Computed values

formula; symmetry; functional; remark; result; experimental value
Hg5SSe4; I-4m2; r²SCAN; -; "density 7.779 g/cc; mean nearest-neighbor separation 2.647 Å; cell length a 4.349 Å; average of the 4 shortest interatomic distances from the Hg site 2.656 Å"; -
TiC; P6/mmm; r²SCAN; -; "density 4.672 g/cc; mean nearest-neighbor separation 2.166 Å; cell length a 4.787 Å; unit-cell parameter c 3.218 Å; average of the 5 shortest interatomic distances from the C site 2.175 Å"; TiC (Fm-3m): density 4.9 g/cm³ (whisker)
Ti2Sn2O7; C2/m; PBEsol; -; "density 4.670 g/cc; mean nearest-neighbor separation 1.939 Å; cell length a 5.498 Å; b-axis lattice constant 8.515 Å; unit-cell parameter c 6.826 Å; β (conventional cell) 97.90 degrees"; -
CuZn2; #129; PBEsol; -; "density 8.317 g/cc; mean nearest-neighbor separation 2.555 Å; cell length a 2.765 Å; unit-cell parameter c 10.15 Å; avg. 1NN shell distance (Zn site) 2.693 Å"; CuZn2 (danbaite, cubic): density 7.36 g/cm³ (calculated from cell, X-ray)
Al2Y2Se; #166; r²SCAN; -; "density 4.438 g/cc; mean nearest-neighbor separation 2.765 Å; cell length a 4.221 Å; unit-cell parameter c 22.60 Å; average of the 3 shortest interatomic distances from the Al site 2.465 Å"; -
NaCd2InSe3S; Cm; r²SCAN; -; "density 4.574 g/cc; mean nearest-neighbor separation 2.571 Å; cell length a 8.909 Å; b-axis lattice constant 8.811 Å; unit-cell parameter c 7.299 Å; β (conventional cell) 126.8 degrees"; -
BiNbHf2; #123; r²SCAN; -; "density 12.75 g/cc; mean nearest-neighbor separation 3.025 Å; cell length a 3.672 Å; unit-cell parameter c 6.365 Å; average of the 10 shortest interatomic distances from the Bi site 3.107 Å"; -
Ga3InSb4Se4; #8; r²SCAN+D3(BJ); -; "density 5.142 g/cc; mean nearest-neighbor separation 2.546 Å; cell length a 12.84 Å; b-axis lattice constant 7.895 Å; unit-cell parameter c 8.402 Å; β (conventional cell) 121.3 degrees"; -
Be4S3O; #8; PBEsol; -; "density 2.518 g/cc; mean nearest-neighbor separation 1.876 Å; cell length a 12.03 Å; b-axis lattice constant 3.272 Å; unit-cell parameter c 5.613 Å; β (conventional cell) 117.8 degrees"; -
dipotassium monosulfide (K2S); #62; r²SCAN; -; "density 1.996 g/cc; mean nearest-neighbor separation 3.144 Å; cell length a 7.941 Å; b-axis lattice constant 4.866 Å; unit-cell parameter c 9.498 Å; average of the 7 shortest interatomic distances from the S site 3.194 Å"; K2S (C1 (antifluorite), Fm-3m): density 1.805 g/cm³
zircon-type ScVO4; I41/amd; r²SCAN; -; "density 3.777 g/cc; mean nearest-neighbor separation 1.773 Å; cell length a 6.780 Å; unit-cell parameter c 6.117 Å; average of the 8 shortest interatomic distances from the Sc site 2.246 Å"; density 3600 kg/m³, a = 6.779, c = 6.132 Å (powder X-ray diffraction)
WSSe; P3m1; r²SCAN+D3(BJ); -; "density 8.505 g/cc; mean nearest-neighbor separation 2.457 Å; cell length a 3.230 Å; average of the 6 shortest interatomic distances from the W site 2.467 Å"; -
ordered AlP0.2Sb0.8; #160; r²SCAN; -; "density 3.933 g/cc; mean nearest-neighbor separation 2.578 Å; cell length a 4.270 Å; unit-cell parameter c 52.38 Å; average of the 4 shortest interatomic distances from the Al site 2.618 Å"; -
PbHgSe; #156; PBEsol; -; "density 9.527 g/cc; mean nearest-neighbor separation 2.963 Å; unit-cell parameter c 5.301 Å; average of the 6 shortest interatomic distances from the Pb site 3.049 Å"; -
ordered InP0.8As0.2; #119; r²SCAN; -; "density 4.886 g/cc; mean nearest-neighbor separation 2.569 Å; cell length a 4.206 Å; unit-cell parameter c 29.70 Å; average of the 4 shortest interatomic distances from the In site 2.575 Å"; -
SnCd3S4; #121; r²SCAN; -; "density 4.435 g/cc; mean nearest-neighbor separation 2.580 Å; cell length a 6.042 Å; unit-cell parameter c 11.98 Å; average of the 4 shortest interatomic distances from the S site 2.613 Å"; -
CaB2GeO6; #148; r²SCAN; -; "density 3.804 g/cc; mean nearest-neighbor separation 1.529 Å; cell length a 4.718 Å; unit-cell parameter c 15.65 Å; average of the 6 shortest interatomic distances from the Ca site 2.380 Å"; -
Mg4S2SeTe; Amm2; r²SCAN; -; "density 2.927 g/cc; mean nearest-neighbor separation 2.522 Å; cell length a 4.203 Å; b-axis lattice constant 8.411 Å; unit-cell parameter c 11.81 Å; average of the 4 shortest interatomic distances from the Mg site 2.572 Å"; -
Cu2Pt3La; #191; r²SCAN; -; "density 13.60 g/cc; mean nearest-neighbor separation 2.664 Å; cell length a 5.428 Å; unit-cell parameter c 4.075 Å; average of the 8 shortest interatomic distances from the Pt site 2.642 Å"; -
Al3Cu2AuZrSc2; #38; r²SCAN; -; "density 6.263 g/cc; mean nearest-neighbor separation 2.626 Å; cell length a 4.050 Å; b-axis lattice constant 11.57 Å; unit-cell parameter c 6.635 Å; average of the 9 shortest interatomic distances from the Au site 2.701 Å"; -
VNbCl6; #139; PBEsol; not the ground state; "density 2.737 g/cc; mean nearest-neighbor separation 2.373 Å; cell length a 6.741 Å; unit-cell parameter c 9.522 Å; average of the 2 shortest interatomic distances from the Cl site 2.382 Å"; -
Y6Pt3AlGa2; C2; r²SCAN; -; "density 7.723 g/cc; mean nearest-neighbor separation 2.843 Å; cell length a 9.581 Å; b-axis lattice constant 10.94 Å; unit-cell parameter c 5.826 Å; β (conventional cell) 115.2 degrees"; -
GaHgSe2; #166; r²SCAN; -; "density 8.122 g/cc; mean nearest-neighbor separation 2.736 Å; cell length a 3.867 Å; average of the 6 shortest interatomic distances from the Hg site 2.949 Å"; -
silver gallate (AgGaO2); #122; r²SCAN; -; "density 6.434 g/cc; mean nearest-neighbor separation 1.978 Å; cell length a 5.113 Å; unit-cell parameter c 8.275 Å; average of the 4 shortest interatomic distances from the O site 2.113 Å"; -